First-principles data

crystal & space group & case & theory & remark & result & experiment \\
\hline
FePd & Pm3̄m & - & DFT (PBEsol) & not the ground state & net magnetic moment μ 1.69 μ_B/atom & Fe0.5Pd0.5 (alloy, Fm-3m): saturation moment per atom 1.586 μB \\
KPtS₆I & P312 & biaxial ε∥ = -1.5%, (101̄0) plane & MACE-MPA-0 (machine-learned potential) & - & volume per atom 29.5 A^3/atom & - \\
A15 Ta₃Si & Pm3̄n & +1.5% [110] uniaxial strain & PET-OMat-S (machine-learned potential) & - & volume per atom 17.0 A^3/atom & - \\
NaLiSbNbO₆ & R3 & - & SevenNet-l3i5+D3(BJ) (machine-learned potential) & - & Voigt–Reuss–Hill shear modulus 81.98 GPa; polycrystalline Young's modulus (Hill) 206.2 GPa; elastic stiffness constant C11 252.7 GPa; elastic stiffness constant C12 72.65 GPa; elastic stiffness constant C13 98.88 GPa; elastic stiffness constant C33 228.3 GPa & - \\
NbZrSi₂O₈ & Amm2 & pressurized to 1.5 GPa & DFT (PBEsol) & - & lattice parameter a 3.627 Å; b-axis lattice constant 5.913 Å; lattice constant c 11.92 Å; ρ 4.783 g/cm^3; mean NN distance 1.850 Å; Nb-site bond length averaged over the 4 nearest neighbours 1.921 Å & - \\
VAl & P4/mmm & - & DFT (PBE) & - & lowest zone-centre optic mode frequency (negative when imaginary) 252.5 cm^-1 & - \\
SnCl₄ & P2/c & at the lattice parameters of ZrCl₄ & PBE+D3(BJ) & - & mean NN distance 2.414 Å; Sn-site bond length averaged over the 6 nearest neighbours 2.496 Å & - \\
ZnTe & F-43m & -2% biaxial strain in the (110) plane & GW (G0W0@PBE) & - & calculated minimum vertical band gap 1.989 eV & unstrained ZnTe (zincblende, F-43m): band gap 2.28 eV (300 K) \\
ordered Sn₀.₅Ge₀.₅Te & Pmn2₁ & biaxial ε∥ = -2.25%, (010) plane & rVV10 & - & longest Te bond length in the first coordination shell 3.035 Å; ε⊥ (normal to the (010) plane) 0.846 % & - \\
NbSSe & P-3m1 & - & PBE+D3(BJ) & - & ΔHf -1.03 eV/atom & - \\
Hg₆SSe₅ & R3 & - & DFT (r2SCAN) & - & volume per atom 29.0 A^3/atom & - \\
IrCu₂Al₃ & Fmm2 & - & DFT (r2SCAN) & - & electronic DOS in a window of about ±0.2 eV centered on the Fermi energy 0.305 states/eV per atom & - \\
Pb₂ScVO₆ & P4/mmm & - & DFT (PBEsol) & - & volume per atom 12.4 A^3/atom & - \\
rock salt CrN & Fm3̄m & - & PET-OMat-S (machine-learned potential) & not the ground state & Voigt–Reuss–Hill shear modulus 134.8 GPa; polycrystalline Young's modulus (Hill) 328.9 GPa; elastic stiffness constant C11 446.7 GPa; elastic stiffness constant C12 70.74 GPa; elastic stiffness constant C44 107.6 GPa; Poisson's ratio from the Hill-averaged bulk and shear moduli 0.220 & Young's modulus 400 GPa (298 K); CrN (Fm-3m): C11 540 GPa (film, X-ray diffraction strain analysis of a polycrystalline coating), Poisson's ratio 0.22 (film) \\
6H-ZnS & - & biaxial ε∥ = -1.6%, (0001) plane & DFT (PBEsol) & - & lattice parameter a 3.727 Å; lattice constant c 18.78 Å; ρ 4.298 g/cm^3; mean NN distance 2.301 Å; minimum first-shell coordination distance d_min of Zn 2.301 Å; longest Zn bond length in the first coordination shell 2.316 Å & unstrained ZnS (6H, P63mc): a = 3.82, c = 18.72 Å, density 4.099 g/cm³ \\
Ni₃Al₄ & C2/m & - & MEAM (force field) & doubtful: it relaxed to a cell whose proportions differ from the given one's by over 8% & volume per atom 14.0 A^3/atom & - \\
Pb2Zn2S3Se & P3m1 & on the lattice of Cd2Zn2S3Se & DFT (LDA) & - & directionally averaged hole effective mass (harmonic mean) 0.948 m₀ & - \\
HfSnSe₂Te₂ & - & isolated sheet, uniaxial strain of +2% in the sheet plane, transverse to the shortest primitive vector & DFT (PBE) & - & lattice parameter a 3.855 Å; b-axis lattice constant 7.165 Å; mean NN distance 2.763 Å; thickness d from the bottommost to the topmost atom 3.394 Å; minimum first-shell coordination distance d_min of Se 2.620 Å; longest Se bond length in the first coordination shell 3.042 Å & - \\
CoCu₂Ni & Cmmm & - & DFT (PBE) & - & ρ 8.879 g/cm^3; mean NN distance 2.485 Å; lattice parameter a 4.970 Å; b-axis lattice constant 7.413 Å; lattice constant c 2.485 Å; Cu-site bond length averaged over the 12 nearest neighbours 2.531 Å & - \\
ordered In₀.₅Ga₀.₅Sb & Cm & biaxial ε∥ = +1.2%, (100) plane & DFT (PBEsol) & - & energy relative to the unstrained structure 2.574 meV per atom; mean in-plane stress (negative in compression) 1.130 GPa & - \\
SnSi₃C₂Ge₂ & Cmm2 & - & SCAN & doubtful: it includes the strain energy of another functional's geometry & ΔHf 0.39 eV/atom & - \\
Bi₃Te₂Se & P3m1 & - & GFN1-xTB (tight binding) & - & lowest zone-centre optic mode frequency (negative when imaginary) 13.28 cm^-1 & - \\
alpha′-CoFe & - & - & DFT (r2SCAN) & - & net magnetic moment μ 2.40 μ_B/atom & saturation moment per atom 2.35 μB (CuZn type, 0 K, ordered state) \\
Ti₄In₂CO & P3̄m1 & biaxial ε∥ = -1.5%, (0001) plane & DFT (PBEsol) & - & volume per atom 14.1 A^3/atom & - \\
Cd₂SbCl & R3m & - & PBE+D3(BJ) & - & electronic DOS in a window of about ±0.2 eV centered on the Fermi energy 0.191 states/eV per atom; avg. Fermi velocity vF 3.660 10⁵ m/s; Voigt–Reuss–Hill shear modulus 4.31 GPa; polycrystalline Young's modulus (Hill) 12.25 GPa; elastic stiffness constant C11 48.32 GPa; elastic stiffness constant C12 40.91 GPa & - \\
ordered Sn₀.₁₂₅Ge₀.₈₇₅Se & Cm & - & rVV10 & - & lowest zone-centre optic mode frequency (negative when imaginary) 23.68 cm^-1 & - \\
ordered Cd₀.₇₅Zn₀.₂₅Se & P4̄3m & - & DFT (PBE) & - & volume per atom 28.2 A^3/atom & - \\
Sr₂ZrRuO₆ & I4/m & biaxial ε∥ = +3%, (001) plane & DFT (PBEsol) & - & net magnetic moment μ 0.20 μ_B/atom & - \\
Fe₄PtNi₃ & I4/mmm & - & EAM (force field) & - & lowest zone-centre optic mode frequency (negative when imaginary) 75.93 cm^-1 & - \\
C54 TiSi₂ & - & biaxial ε∥ = +1.5%, (010) plane & DFT (r2SCAN) & - & electronic DOS in a window of about ±0.2 eV centered on the Fermi energy 0.353 states/eV per atom; energy relative to the unstrained structure 8.866 meV per atom; mean in-plane stress (negative in compression) 6.488 GPa & - \\
scheelite-type ZrGeO₄ & - & biaxial ε∥ = -1.2%, (110) plane & PET-MAD-S 1.6 (machine-learned potential) & - & energy relative to the unstrained structure 3.351 meV per atom; mean in-plane stress (negative in compression) -4.326 GPa & - \\
Sr₂ZrSnO₆ & P4/mmm & - & DFT (PBE) & doubtful & directionally averaged hole effective mass (harmonic mean) 1.396 m₀ & - \\